Sr2FeWO6 (P21/c): theory against experiment

Volume: calculated: PBE 12.71 Å³/atom; PBE+U 13.25 Å³/atom; HSE06 12.6 Å³/atom; r2SCAN 12.37 Å³/atom; r2SCAN+U 12.69 Å³/atom | lab: 12.57 Å³/atom (diffraction)
Néel temperature: calculated: r2SCAN+U 18 K | lab: 39 K (double perovskite); 40 K